Simulation summary

Formula & Space group & System & Method & Result & experiment \\
\hline
Sn$_{2}$GeSi$_{3}$N$_{8}$ & Pm & - & GGA-PBE & lattice parameter a 8.073 Å; b 3.117 Å; c 8.078 Å; ρ$_{calc}$ 4.687 g/cm3; mean nearest-neighbour distance 1.800 Å; β (conventional cell) 118.0 deg & - \\
SnZrS$_{2}$ & R$\bar{3}$m & P = 2 GPa & GGA-PBEsol & lattice parameter a 3.429 Å; c 24.43 Å; ρ$_{calc}$ 5.490 g/cm3; mean nearest-neighbour distance 2.701 Å; shortest S–X distance (X in the first shell) 2.547 Å; longest S–X distance (X = first-shell neighbor) 2.547 Å & - \\
Al3Ga3N4As2 & P3m1 & +0.8% biaxial strain in the (0001) plane & GGA-PBEsol & lattice parameter a 3.414 Å; c 17.06 Å; ρ$_{calc}$ 4.783 g/cm3; mean nearest-neighbour distance 2.000 Å; shortest As–X distance (X in the first shell) 2.320 Å; longest As–X distance (X = first-shell neighbor) 2.479 Å & - \\
HfTi$_{3}$Si$_{4}$ & Pm & +2% isotropic strain within the (001) plane & GGA-PBEsol & lattice parameter a 5.135 Å; b 3.727 Å; c 6.454 Å; ρ$_{calc}$ 5.841 g/cm3; mean nearest-neighbour distance 2.520 Å; shortest Ti–X distance (X in the first shell) 2.562 Å & - \\
ScNbGa$_{2}$Sb$_{2}$ & Amm2 & - & GGA-PBEsol & lattice parameter a 3.931 Å; b 3.941 Å; c 15.01 Å; ρ$_{calc}$ 7.440 g/cm3; mean nearest-neighbour distance 2.803 Å; shortest Nb–X distance (X in the first shell) 2.881 Å & - \\
PtSe2 & - & sheet & GGA-PBE & lattice parameter a 3.747 Å; mean nearest-neighbour distance 2.528 Å; separation of the outermost nuclei along the surface normal 2.617 Å; shortest Pt–X distance (X in the first shell) 2.528 Å; longest Pt–X distance (X = first-shell neighbor) 2.528 Å & - \\
TaNbP$_{2}$ & Pc & -0.75% isotropic strain within the (001) plane & GGA-PBEsol & lattice parameter a 4.655 Å; b 4.655 Å; c 6.141 Å; ρ$_{calc}$ 9.056 g/cm3; mean nearest-neighbour distance 2.509 Å; shortest Nb–X distance (X in the first shell) 2.508 Å & - \\
In2GaSb3 & I-4m2 & +2% biaxial strain in the (001) plane & GGA-PBE & lattice parameter a 4.688 Å; c 19.10 Å; ρ$_{calc}$ 5.260 g/cm3; mean nearest-neighbour distance 2.815 Å; shortest In–X distance (X in the first shell) 2.870 Å; longest In–X distance (X = first-shell neighbor) 2.873 Å & - \\
LiLa4CrO8 & Cmmm & - & PBE+U & lattice parameter a 5.471 Å; b 12.59 Å; c 5.465 Å & - \\
PbSrZrSnO$_{6}$ & P4/mmm & P = 7.5 GPa & GGA-PBEsol & lattice parameter a 4.055 Å; c 16.14 Å; ρ$_{calc}$ 7.521 g/cm3; mean nearest-neighbour distance 2.181 Å; shortest Zr–X distance (X in the first shell) 2.028 Å; longest Zr–X distance (X = first-shell neighbor) 2.054 Å & - \\
InTlBi$_{2}$ & P3m1 & P = 3 GPa & GGA-PBEsol & lattice parameter a 4.674 Å; c 7.666 Å; ρ$_{calc}$ 8.441 g/cm3; mean nearest-neighbour distance 2.858 Å; shortest Tl–X distance (X in the first shell) 2.877 Å; longest Tl–X distance (X = first-shell neighbor) 2.895 Å & - \\
Ti$_{2}$AlS$_{4}$ & Fd$\bar{3}$m & P = 9 GPa & GGA-PBEsol & lattice parameter a 9.756 Å; ρ$_{calc}$ 3.590 g/cm3; mean nearest-neighbour distance 2.244 Å & - \\
YNi$_{2}$Si$_{2}$ & I4/mmm & +0.75% isotropic strain within the (001) plane & GGA-PBEsol & lattice parameter a 3.954 Å; c 9.388 Å; ρ$_{calc}$ 5.938 g/cm3; mean nearest-neighbour distance 2.436 Å; shortest Si–X distance (X in the first shell) 2.284 Å; longest Si–X distance (X = first-shell neighbor) 2.408 Å & unstrained YNi2Si2 (I4/mmm): a = 3.963, c = 9.544 Å (powder X-ray diffraction) \\
NaHSeO4 & P21/c & +2.4% uniaxial strain along [001] & r²SCAN & lattice parameter a 5.247 Å; b 7.831 Å; c 9.505 Å; ρ$_{calc}$ 3.063 g/cm3; mean nearest-neighbour distance 1.557 Å; shortest O–X distance (X in the first shell) 1.007 Å & NaHSeO4 (P21/c): a = 5.295, b = 7.873 Å (diffraction structure determination, on the paper's own axes) \\
auricupride (AuCu$_{3}$) & - & - & GGA-PBEsol & lattice parameter a 3.715 Å; ρ$_{calc}$ 12.55 g/cm3; mean nearest-neighbour distance 2.627 Å; shortest Cu–X distance (X in the first shell) 2.627 Å; longest Cu–X distance (X = first-shell neighbor) 2.627 Å & a = 3.745 Å \\
Be$_{5}$ZnO$_{6}$ & Cm & -1% isotropic strain within the (001) plane & GGA-PBE & lattice parameter a 14.65 Å; b 2.752 Å; c 4.588 Å; ρ$_{calc}$ 3.707 g/cm3; mean nearest-neighbour distance 1.664 Å; shortest Be–X distance (X in the first shell) 1.580 Å & - \\